DFT-PBEsol run on CsAg2TlCl4 (#10) finished: calculated band gap = 2.22 eV
HISS run on MgCdHg2S4 (Cm) finished: cell volume per atom = 24.6 Å3/atom
OFR2 run on LiLuNiSn (F-43m), -2% biaxial strain in the (001) plane finished: cell volume per atom = 15.9 Å3/atom
HSE12s run on FeMn3B2 (#42) finished: cell volume per atom = 8.3 Å3/atom
DFT-PBEsol run on AcLuO3 (#8) (remark: doubtful: the cell's symmetry or starting geometry may have kept it from a lower structure) finished: average ε∞ = 4.655
rVV10 run on PNO2H6 (#12) finished: density ρ = 1.567 g/cc, average nearest-neighbor distance ⟨dNN⟩ = 1.413 Å, unit cell dimension a = 7.490 Å, b lattice parameter = 5.294 Å, length of lattice vector c = 4.540 Å, lattice angle β of the conventional cell = 102.1 deg [lab value: PNO2H6 (Cmme): density 1.634 g/cm³ (298 K)]
r2SCAN+D3(BJ)-ATM run on SrCaCdTeO6 (#8) finished: directionally averaged hole effective mass (harmonic mean) = 1.415 m0
PET-OMAD-S (machine-learned potential) run on KNaAg2Se2 (P-3m1) finished: elastic constant C44 = 12.98 GPa, isotropic Poisson ratio (VRH) = 0.281, longitudinal wave speed cL in a polycrystal = 3.259 km/s, transverse acoustic velocity vT in polycrystalline form = 1.799 km/s, θD from elastic constants = 206.9 K
SCAN run on GeSi2 (#164), at 0.5 GPa finished: calculated lowest direct bandgap = 1.556 eV
DFT-HSE06 run on Ga4AlN2As3 (#160) finished: near-Fermi-level density of states (DOS, window half-width ≈ 0.2 eV) = 0.050 states/eV per atom
DFT-PBEsol run on Zn4InGaO7 (#194) finished: lowest zone-center optical phonon frequency (negative if imaginary) = 25.06 cm-1
DFT-HSE06 run on Mg2Zn2S3Te (P3m1), at 2 GPa finished: calculated band gap = 1.15 eV
vdW-DF3-opt2 run on SnHgS2 (P-3m1) finished: cell volume per atom = 25.7 Å3/atom
DFT-PBEsol run on MgHfGa6 (#123) (remark: without LO-TO splitting) finished: highest Γ-point phonon frequency = 242 cm-1
DFT (LDA) run on Hg2SiS4 (#121) finished: electron effective mass = 0.18 m0
PET-MAD-S 1.6 (machine-learned potential) run on niobium-germanium (Nb3Ge) (#221) finished: heat of formation = -0.25 eV/atom
PET-OMAD-S (machine-learned potential) run on Lu2C3N6 (#12) finished: polycrystalline shear modulus in the Voigt-Reuss-Hill approximation = 35.91 GPa, E_VRH = 96.01 GPa, isotropic Poisson ratio (VRH) = 0.337, longitudinal wave speed cL in a polycrystal = 4.922 km/s, transverse acoustic velocity vT in polycrystalline form = 2.441 km/s, θD from elastic constants = 358.5 K
DFT-PBEsol run on MoRh6Ga (#123) finished: electron-phonon resistivity at 300 K = 14.3 μΩ-cm
r2SCAN+D3(BJ)-ATM run on FrRb2TaO4 (#121), +2% (001) biaxial strain, out-of-plane dimension fixed finished: average ε∞ = 2.678, long-wavelength index of refraction (isotropic average) = 1.636, signed birefringence (nε − nω) = 0.004
PET-MAD-S 1.6 (machine-learned potential) run on HfPdCuSn (F-43m) finished: cell volume per atom = 16.9 Å3/atom
DFT (LDA) run on aluminum monotelluride (AlTe) (#225) finished: near-Fermi-level density of states (DOS, window half-width ≈ 0.2 eV) = 0.422 states/eV per atom, average band velocity magnitude at EF = 10.30 10⁵ m/s, relative energy E_rel (reference: R3m structure) = 78.13 meV per atom
Hartree-Fock+SOC run on tantalum phosphide (TaP) (#109), under biaxial strain of +0.8% in the (001) plane finished: E(ε) − E(0) = 3.009 meV per atom, mean biaxial stress (tension positive) = 3.630 GPa
DFT-PBEsol run on LiAg3 (#221) (remark: without LO-TO splitting) finished: highest Γ-point phonon frequency = 310 cm-1
DFT-PBEsol run on α-tin, uniaxial [110] strain of -2% finished: cell volume per atom = 34.5 Å3/atom [lab value: unstrained Sn (Fd-3m): volume 34.19 Å³/atom (diffraction)]